formula  symmetry  system  theory  remark  result  lab value
Na6BiAs  No. 123  -  GGA-PBE  -  calculated electronic band gap 0.00 eV  -
WTiSi2  No. 26  -1% strain applied along the [001] axis  GGA-PBEsol  -  density of states within about 0.2 eV of the Fermi energy 0.690 states/eV per atom; strain-induced change in total energy 0.839 meV atom⁻¹; tension-positive uniaxial stress -1.837 GPa  -
MgZn3Te4  P63mc  -  DFT-LDA  doubtful: it includes the strain energy of another functional's geometry  formation energy -0.36 eV atom⁻¹  -
Mn3SnO  No. 115  -  PBE+U  -  density of states within about 0.4 eV of the Fermi energy 0.212 states/eV per atom; largest local spin magnetic moment μ_spin 4.304 Bohr magnetons  -
HfS2  I41/amd  -  SevenNet-l3i5 (machine-learned potential)  -  minimum optical phonon frequency ω_min at the Γ point (imaginary modes negative) 50.60 1/cm  -
TiGe2O6  C2  -  SevenNet-l3i5 (machine-learned potential)  -  arithmetic mean of the Voigt and Reuss shear moduli 18.02 GPa; VRH-averaged elastic modulus E 42.38 GPa  -
M'-YTaO4  -  -1.2% equibiaxial strain in (010)  HSE06@PBE  -  calculated smallest valence-to-conduction band gap at the same k-point 6.362 eV  unstrained YTaO4 (C2/c): optical gap 5.0 eV (single crystal, absorption edge from Tauc plots of polarized transmittance)
zinc-blende CuCl  No. 216  -  r²SCAN  without LO-TO splitting  highest phonon wavenumber at q = 0 (without LO–TO splitting) 163 1/cm  highest zone-centre phonon 166 cm⁻¹ (4.2 K, inelastic neutron scattering)
Na6PBi  No. 166  (0001)-plane biaxial strain: +3.6%, cell clamped out of plane  HSE  -  calculated electronic band gap 0.33 eV  -
Fe3Pt2Ni5  No. 12  +1.5% equibiaxial strain in (001)  GGA-PBE  -  density of states within about 0.2 eV of the Fermi energy 1.164 states/eV per atom; DOS spin polarization near EF -68.58 %; largest local spin magnetic moment μ_spin 2.846 Bohr magnetons; strain-induced change in total energy 3.921 meV atom⁻¹; mean in-plane stress σ∥ (positive = tensile) 3.221 GPa  -
Sc5PtSb3  P63/mcm  -  DFT-LDA  -  calculated electronic band gap 0.00 eV  -
Ca2RuO4  I4/mmm  -  GGA-PBE  -  V/N 12.8 Å3/atom  Ca2RuO4 (Pbca): volume 12.69 Å³/atom (diffraction)